Simulation summary

| formula | space group | system | functional | remark | result | measured |
|---|---|---|---|---|---|---|
| HfSiC2 | R3m | +0.5% uniaxial strain along [1-100] | GGA-PBE | doubtful | hole eff. mass (directional harmonic avg.) 1.127 mₑ | - |
| ScTaPd6 | P4/mmm, #123 | +3% uniaxial strain along [110] | r²SCAN | doubtful | N(E) within ~0.2 eV of E_F 0.246 states/eV per atom | - |
| SnZnS2 | P-6m2, #187 | - | LDA | - | m_e* 0.72 mₑ | - |
| WVO4 | Cmmm, #65 | +0.5% biaxial strain in the (010) plane | GGA-PBE | - | maximum distance from O to its first-shell neighbors 2.025 Å; strain along the (010) plane normal -0.199 % | - |
| ordered Zr0.75Hf0.25O2 | Amm2, #38 | -2% uniaxial strain along [100] | SevenNet-0 (machine-learned potential) | - | atomic volume 11.6 A^3/atom | - |
| La2YLuO6 | P3m1 | - | GGA-PBE | - | formation energy per atom -3.46 eV per atom | - |
| ordered In0.5Ga0.5Se0.5Te0.5 | - | sheet, -1.2% biaxial strain in its plane | GGA-PBEsol | doubtful | electron affinity 4.40 eV | - |
| β′-AgZn | Pm-3m | - | r²SCAN | - | atomic volume 15.6 A^3/atom | volume 15.72 Å³/atom (diffraction) |
| AlB5N4P2 | Cm | - | PBE+D3(BJ) | - | formation energy per atom -0.44 eV per atom | - |
| ordered Cd0.5Zn0.5Se | P3m1, #156 | - | GW (G0W0@PBE) | - | calculated E_gap 1.59 eV | Cd0.5Zn0.5Se (alloy, F-43m): band gap 2.1 eV (experimental value quoted from Adachi's 2009 compilation) |
| delta′-NbN | P63/mmc | +2.4% uniaxial strain along [0001] | r²SCAN | - | lowest q = 0 optical phonon frequency ν_opt (minus sign if imaginary) 173.2 cm⁻¹ | - |
| Pb2ZrTiO6 | Amm2 | - | PBE+U | - | m_e* 0.31 mₑ | - |
| Ga3AsSb2 | Imm2, #44 | - | GGA-PBEsol | - | maximum distance from As to its first-shell neighbors 2.514 Å | - |
| BaSnS3 | P6_3/mmc, #194 | - | PET-OMat-S (machine-learned potential) | - | elastic stiffness constant C11 71.67 GPa; elastic stiffness constant C12 25.66 GPa; elastic stiffness constant C13 9.86 GPa; elastic stiffness constant C33 99.66 GPa; elastic stiffness constant C44 -59.05 GPa | - |
| ordered Sn0.5Si0.5O2 | Cmmm, #65 | +1.5% shear strain between [010] and [100] | PBE0@PBE | - | calculated E_gap 4.75 eV | - |
| InBTeF4 | F-43m, #216 | on the lattice of InBSeF4 | GGA-PBE | - | avg. NN distance r_NN 1.889 Å; mean bond length between the Te site and its 20 nearest neighbours 3.106 Å | - |